Computed values

r2SCAN gives TbZnSn2 (space group P4/nmm) an enthalpy of formation of -0.50 eV atom⁻¹. HSEsol predicts that Ag2ZnSnS4 (space group I-42m) has a computed VBM–CBM gap of 1.30 eV. AMSET (on r²SCAN's bands) gives beta-GeSe2 (space group P21/c) a μ_e in the photodiode of 19.5 cm² V⁻¹ s⁻¹ and a mobility μ_p of holes in the photodiode material of 9.6 cm² V⁻¹ s⁻¹. r2SCAN gives Pd3C(11-26) surface (space group R-3c) a surface energy of 1.48 J m⁻². PBEsol gives Ti3ZnO (space group P4/mbm) an electrical resistivity at 300 K of 106.4 μΩ·cm. r²SCANh gives Cu2SiSe3 (space group Cc) an enthalpy of formation of -0.41 eV atom⁻¹. linear response in r²SCAN gives La2NiZn (space group P21/m) a total EPC strength of 0.63. HSE06 predicts that hollandite-type KAlTi3O8 (space group Cm) has a computed VBM–CBM gap of 4.27 eV. r2SCAN gives MnFe3(211) surface (space group Pm-3n) a WF of 4.13 eV. r²SCAN, from the Fermi surface predicts that ScNi4P3 (space group P4/mmm) has a mean plasma energy ħω_p of 4.89 eV. the Boltzmann equation for a metal (r²SCAN, scaled by Ziman's formula, with PBEsol's spin-orbit correction) predicts that Ta4MoC4 (space group I4/m) has a phonon-limited resistivity at 77 K from the Ziman formula (r2SCAN, including any spin-orbit correction) of 3.81 μΩ·cm. r2SCAN gives Nd2NiSb4 (space group P-4m2) a volumetric mass density of 7.47 g cm⁻³, an energy above the convex hull of competing phases of 10 meV atom⁻¹ and an electronic DOS g(E_F) of 0.45 per eV per atom. r2SCAN gives Y3AlS6 (space group Pnnm) a net magnetization of 0.00 μB per atom. r2SCAN predicts that CaScBi (space group I4/mmm) has a computed VBM–CBM gap of 0.00 eV. HSE06 gives MgAl2GeN4 (space group Pmn21) a computed VBM–CBM gap of 4.84 eV. LAK gives ZnSnSbP (space group Cc) a computed E_g,dir − E_g (LAK) of 0.00 eV. r²SCAN, with independent particles gives Mn3Ni7Ge2 (space group I4/mmm) an Im(ñ) of the film at 193 nm of 1.78, a film RI at 193 nm of 1.50 and a thickness for OD 3 at 193 nm of 61 nm. Experimentally, Ba3Lu4O9 (R3) has a band gap of 5.64 eV (powder, diffuse reflectance). an optimally tuned hybrid with spin-orbit coupling predicts that Ba3Lu4O9 (space group R3) has a computed VBM–CBM gap of 5.71 eV. r2SCAN predicts that Gd2NiAs2 (space group P63/mmc) has a volumetric mass density of 8.20 g cm⁻³, an energy above the convex hull of competing phases of 28 meV atom⁻¹, an E_coh of 5.05 eV atom⁻¹ and an electronic DOS g(E_F) of 0.21 per eV per atom. r2SCAN predicts that PbTiS2(01-15) surface (space group R-3m) has a surface energy of 0.43 J m⁻². r²SCAN+rVV10 predicts that Na13Cd2(113) surface (space group P-1) has a surface energy of 0.30 J m⁻². r²SCAN+U predicts that lithium tetrafluoronickelate(II) (Li2NiF4) (space group Imma) has an enthalpy of formation of -2.80 eV atom⁻¹. r2SCAN predicts that CrTi3Te6(2-1-16) surface (space group R-3) has a WF of 4.78 eV. HSE06 gives pre-perovskite lead titanate (space group I4/m) a computed E_g (direct) of 3.51 eV.